tetragonal GeSe2 (I-42d, No. 122), biaxial ε∥ = +3%, (110) plane by LDA => calculated electronic band gap 1.61 eV; vs experiment: unstrained GeSe2 (P21/c): band gap 2.74 eV (at an unstated temperature)
trigonal InLiP (P-3m1, No. 164) by PBEsol (remark: doubtful) => static k value 16.0
monoclinic AsPTe3 (P2/m, No. 10) by HLE16 (remark: doubtful: the gap is so narrow that the bands may be inverted) => effective mass of electrons 0.08 m_e
CeHg (Pm-3m) by LDA => maximum spin magnetic moment on a single atom 0.889 μB
trigonal Zr2S (P-3m1, No. 164) by r²SCAN-L => density of states within about 0.2 eV of the Fermi energy 0.356 states/eV per atom, mean carrier speed at the Fermi energy 3.849 10⁵ m/s
monoclinic ordered Sn0.125Si0.875 (Cm, No. 8), biaxial ε∥ = +0.8%, (001) plane by r2SCAN => cell volume per atom 22.0 Å³/atom
Ta2GaB (Cm) by HISS => calculated electronic band gap 0.00 eV
tetragonal Ga2Ni2Sc (I4/mmm, No. 139) by PBEsol (remark: doubtful: the cell is unstable against strain in DFT) => C11 111.1 GPa, C12 137.0 GPa, C13 114.7 GPa, C33 186.6 GPa, C44 57.04 GPa
NbIrCo (P63/mmc) by PET-OMat-S (machine-learned potential) => ΔHf -0.38 eV/atom
monoclinic ordered CaSn0.5Ge0.5Se2 (P2/m, No. 10), biaxial ε∥ = -0.75%, (001) plane by HSE06 => cell volume per atom 25.7 Å³/atom
cubic AuLi2Si (F-43m, No. 216), at the lattice parameters of Li2AuGe by optB86b-vdW => density of states within about 0.2 eV of the Fermi energy 0.275 states/eV per atom, mean carrier speed at the Fermi energy 9.206 10⁵ m/s
HfVSi2C4 (P3m1) by r2SCAN => ΔHf -0.15 eV/atom
orthorhombic CuAg5 (Pmmm, No. 47) by AM05 => density of states within about 0.2 eV of the Fermi energy 0.270 states/eV per atom
GeSi7 (Cm) by M06-2X => calculated electronic band gap 2.92 eV
tetragonal SnGaKS4 (I-4, No. 82), biaxial ε∥ = +0.75%, (001) plane by LDA => calculated Eg (direct) 2.366 eV; vs experiment: unstrained SnGaKS4 (cubic, Pa-3): band gap 2.1 eV
cubic Sn3Rh4Nb4Sb (P-43m, No. 215), biaxial ε∥ = -0.5%, (111) plane by HSE03 => density of states within about 0.4 eV of the Fermi energy 0.760 states/eV per atom, strain-induced change in total energy 0.821 meV atom⁻¹, ⟨σ∥⟩ (tension positive) -1.380 GPa
Ta4C2PS (P-6m2) by PBEsol => bulk modulus 240 GPa
rhombohedral InCdAlO4 (R3m, No. 160) by MACE-MPA-0 (machine-learned potential) => cell volume per atom 12.7 Å³/atom
Be2Pb3S3Se2 (R-3m) by PET-MAD-S 1.6 (machine-learned potential) (remark: without LO-TO splitting) => highest phonon wavenumber at q = 0 (without LO–TO splitting) 381 cm^-1
orthorhombic CoCu3 (Pmmm, No. 47) by r2SCAN => bulk modulus 153 GPa
cubic ZnAuLaCa (F-43m, No. 216) by HSE06 => C44 25.35 GPa, Poisson's ratio (Voigt–Reuss–Hill average) 0.302, speed of sound (longitudinal, polycrystalline) 3.427 km/s, polycrystalline shear wave velocity 1.825 km/s, Debye temperature derived from elastic moduli 205.7 K
monoclinic Zr4CO (P2/m, No. 10) by MACE-MPA-0 (machine-learned potential) => lowest zone-center optical phonon frequency (negative if imaginary) 111.4 cm^-1
rhombohedral PbCdF6 (R-3, No. 148) by optPBE-vdW => calculated electronic band gap 2.29 eV
monoclinic GaNaSe2S (Cm, No. 8) by SG4 => cell volume per atom 23.2 Å³/atom
cubic BeTe (F-43m, No. 216), uniaxial [001] strain of +1% by PBEsol (remark: without LO-TO splitting) => highest phonon wavenumber at q = 0 (without LO–TO splitting) 469 cm^-1; vs experiment: BeTe (F-43m): highest zone-centre phonon 461 cm⁻¹ (film, Raman scattering)
trigonal ZrSn4S4Se6 (P3m1, No. 156) by PET-OMAD-S+D3(BJ) (machine-learned potential) => C44 15.79 GPa, Poisson's ratio (Voigt–Reuss–Hill average) 0.267
NiGa2Al6 (P-62m) by HSE06 => ΔHf -0.19 eV/atom
monoclinic ordered Al0.5Ga0.5SbO4 (P2, No. 3) by HSE06 => calculated electronic band gap 3.70 eV
tetragonal NbZrSb (I4/mmm, No. 139), biaxial ε∥ = +1%, (100) plane by LDA => density of states within about 0.2 eV of the Fermi energy 0.599 states/eV per atom
cubic PbFe2Ti (Fm-3m, No. 225) by r2SCAN => lowest zone-center optical phonon frequency (negative if imaginary) 202.6 cm^-1
cubic PdIrHfSc (F-43m, No. 216) by HSE06 => density of states within about 0.2 eV of the Fermi energy 0.397 states/eV per atom, mean carrier speed at the Fermi energy 6.404 10⁵ m/s, arithmetic mean of the Voigt and Reuss shear moduli 46.92 GPa, Young's modulus E in the Hill approximation 128.9 GPa, C11 208.4 GPa, C12 151.2 GPa
cubic AuCaBaAs (F-43m, No. 216), at the lattice parameters of BaCaAuSb by r²SCAN+D3(BJ) => calculated Eg (direct) 1.129 eV